First-principles data

rhombohedral SbI3 [R-3], +2% biaxial strain in the (0001) plane | PBE+D3 | V/N 41.1 A^3/atom [experiment: unstrained SbI3 (R-3): volume 42.20 Å³/atom (diffraction)]
indium carbide (InC) [Fm-3m, No. 225] | DFT-PBEsol | formation energy per atom 1.42 eV/atom
platinum zinc silicide (Pt5ZnSi) [P4/mmm, No. 123] | MACE-MPA-0 (machine-learned potential) | Hill shear modulus 65.65 GPa | isotropic Young's modulus in the Voigt–Reuss–Hill (VRH) scheme 177.0 GPa | C11 262.7 GPa | C12 174.6 GPa | C13 149.5 GPa | C33 274.8 GPa
sodium niobium oxide (NaNbO3) [R3c, No. 161] | DFT-r2SCAN | C44 40.99 GPa | ν_VRH 0.307 | longitudinal wave velocity of the polycrystalline aggregate 6.450 km/s | polycrystalline shear wave velocity 3.405 km/s | Debye temperature from elastic wave velocities 495.4 K
TaPtAs2Br2 [Pm, No. 6], +1% strain along the [010] axis, no transverse cell relaxation | PBE+D3(BJ) | mean density of states in a window of roughly ±0.2 eV centred on EF 0.384 states/eV per atom
yttrium scandium aluminum nitride (YScAlN3) [C2/m, No. 12], P = 1.5 GPa | SCAN | calculated lowest direct band-gap energy E_dir 1.556 eV
MoSSe, sheet | HSE06@PBE (remark: doubtful) | ionisation energy 5.39 eV
ordered Hf0.5Ti0.5GeO4 [C222, No. 21] | DFT-PBE | V/N 12.0 A^3/atom
chromium vanadium oxide (CrVO3) [R-3, No. 148] | MACE-MPA-0 (machine-learned potential) | lowest optical phonon frequency at Γ (imaginary shown as negative) 199.5 cm^-1
ordered In0.875Ga0.125P0.75As0.25 [Pm, No. 6] | DFT (LDA) | hole effective mass (harmonic mean over directions) 0.079 m_e
ordered Ga0.6Al0.4N [I-4m2, No. 119], uniaxially strained by +0.5% along [001] | DFT-PBE | V/N 11.3 A^3/atom
Li2AuAgSn2 [P-6m2] | RPBE+D3 | V/N 19.9 A^3/atom
Sc4N3F3 [C2, No. 5] | PET-MAD-S 1.6 (machine-learned potential) | Hill shear modulus 53.25 GPa | isotropic Young's modulus in the Voigt–Reuss–Hill (VRH) scheme 140.7 GPa
ordered In0.5Ga0.5Se [I4/mcm, No. 140], uniaxially strained by +1.6% along [100] | DFT (LDA) | c-axis length 6.193 Å | density 6.001 g/cm3 | average nearest-neighbor distance 2.588 Å | shortest bond length from In to its first coordination sphere 3.097 Å | largest In–ligand distance in the first coordination shell 3.315 Å [experiment: unstrained In0.5Ga0.5Se (I4/mcm): a = 8.051, c = 6.317 Å (X-ray diffraction)]
Al3PAs2 [P3m1, No. 156] | revPBE+D3(BJ) | formation energy per atom -0.44 eV/atom
manganese cobalt boride (MnCoB8) [P2/m, No. 10] | DFT-PBE | net magnetic moment μ 0.11 μB/atom
Zr-Al compound ZrAl [P4/mmm, No. 123] | DFT-r2SCAN | lowest optical phonon frequency at Γ (imaginary shown as negative) 243.2 cm^-1
BiInSe2Te [R3m] | GW (G0W0@PBE) | calculated band-gap energy 0.65 eV
InScSTe2, 2D slab, +1% in-plane biaxial strain | DFT-PBEsol (remark: doubtful) | ionisation energy 5.08 eV
TlSbTe2 [R-3m] | DFT-PBEsol | V/N 32.7 A^3/atom [experiment: volume 32.93 Å³/atom (diffraction)]
Fe-Co-Ni compound FeCoNi [I4mm, No. 107] | DFT-r2SCAN | density of states at the Fermi level 0.901 states/eV per atom | mean carrier speed at the Fermi energy 3.035 10⁵ m/s | spin polarization near EF -71.29 % | maximum atom-resolved spin moment 2.893 μ_B
potassium copper selenide (KCu4Se3) [P4/mmm, No. 123], uniaxially strained by +1.2% along [100] | MACE-MPA-0 (machine-learned potential) | total energy per atom referenced to zero strain 0.404 meV atom⁻¹ | uniaxial stress σ (positive in tension) 0.521 GPa
ordered Ge0.1Si0.9 [R3m, No. 160] | DFT-PBEsol | calculated band-gap energy 0.41 eV
MgAlLuO4 [I4mm] | SevenNet-l3i5 (machine-learned potential) | formation energy per atom -2.44 eV/atom